DFT results

Compound & Space group & System & Functional & Remark & Result & experiment \\
\hline
InB3N4 & P-43m & - & DFT-LDA & doubtful & hole effective mass (harmonic mean over directions) 0.972 m0 & - \\
B1 cadmium(II) selenide & - & at 0.5 GPa & r2SCAN meta-GGA & - & cell volume per atom 22.9 Å3/atom & CdSe (P63mc) at ambient pressure: volume 28.05 Å³/atom (diffraction) \\
TaVSn & No. 74 & - & DFT (PBEsol) & - & density of states N(E) averaged over approximately E_F ± 0.2 eV 0.795 states/eV per atom; G_Hill 72.93 GPa; Young's modulus (Voigt–Reuss–Hill average) 191.9 GPa; ħω_p (directional average) 3.112 eV; orientationally averaged ρλ figure of merit 15.18 10⁻¹⁶ Ω m²; Poisson's ratio (Voigt–Reuss–Hill average) 0.316 & - \\
Al5NAsP2Sb & Cm & - & mTASK & doubtful: the gap is so narrow that the bands may be inverted & electron effective mass m* 0.40 m0 & - \\
La2YCu3O6 & No. 12 & - & DFT-LDA & - & max. Γ phonon freq. (computed cell) 681.8 cm⁻¹; E_mix (ref. LaCuO2 and YCuO2, both R-3m) 9.388 meV atom⁻¹ & - \\
Ni3NCl2I & No. 6 & - & r2SCAN meta-GGA & doubtful & total magnetic moment per atom 0.00 μ_B/atom & - \\
CaCoS2O8 & No. 12 & - & HISS & - & total magnetic moment per atom 0.25 μ_B/atom & - \\
PdNiCuSi & I-4m2 & - & DFT (PBEsol) & without LO-TO splitting & highest Γ-point phonon frequency 276 cm⁻¹ & - \\
TaW3 & Immm & - & HISS & without LO-TO splitting & highest Γ-point phonon frequency 230 cm⁻¹ & - \\
Cd3In3P3SeS2 & No. 8 & - & r2SCAN meta-GGA & - & E_f -0.58 eV per atom & - \\
2H delafossite silver aluminum oxide & - & - & HSE06 hybrid DFT & - & computed minimum vertical band gap 4.130 eV & - \\
BeCd3Te4 & No. 156 & - & DFT (PBEsol) & - & lowest zone-centre optic mode frequency (negative when imaginary) 23.33 cm⁻¹ & - \\
Au4Cu & I4/mmm & - & PET-OMat-S (machine-learned potential) & - & incompressibility 133 GPa & - \\
CaLaSi2 & No. 63 & - & PET-OMAD-S (machine-learned potential) & - & lowest zone-centre optic mode frequency (negative when imaginary) 98.84 cm⁻¹ & - \\
PbHg2TeSSe & No. 4 & on the lattice of CdHg2TeSSe & DFT (PBEsol) & - & lowest zone-centre optic mode frequency (negative when imaginary) 18.14 cm⁻¹ & - \\
SnGe3C2 & No. 8 & - & r2SCAN meta-GGA & - & E_f 0.59 eV per atom & - \\
TaZr3CN3 & No. 99 & - & PET-OMat-S (machine-learned potential) & - & cell volume per atom 12.0 Å3/atom & - \\
SrGdO4 & No. 8 & - & HSE06 hybrid DFT & - & incompressibility 74 GPa & - \\
VW2 & No. 139 & - & PET-OMat-S (machine-learned potential) & without LO-TO splitting & highest Γ-point phonon frequency 300 cm⁻¹ & - \\
WTiGeSi3 & No. 123 & - & PET-OMAD-S (machine-learned potential) & - & elastic stiffness constant C44 147.8 GPa; Poisson's ratio (Voigt–Reuss–Hill average) 0.224; isotropic aggregate V_P 6.343 km s⁻¹; polycrystalline transverse sound velocity 3.782 km s⁻¹; Debye temperature from elastic wave velocities 517.1 K & - \\
cobalt monosulfide & No. 194 & on the lattice of TaS & HSE06 hybrid DFT & - & total magnetic moment per atom 0.50 μ_B/atom & - \\
Zn3CdS4 & No. 215 & - & r2SCAN meta-GGA & - & lowest zone-centre optic mode frequency (negative when imaginary) 71.42 cm⁻¹; mean high-frequency relative permittivity 5.468; long-wavelength refractive index n_∞ averaged over polarisation directions 2.338; n_e − n_o 0.000 & - \\
W2MoSi & No. 131 & - & PET-OMAD-S (machine-learned potential) & without LO-TO splitting & highest Γ-point phonon frequency 338 cm⁻¹ & - \\
Ga3AlN2P2 & No. 156 & - & PET-OMat-S (machine-learned potential) & without LO-TO splitting & highest Γ-point phonon frequency 574 cm⁻¹ & - \\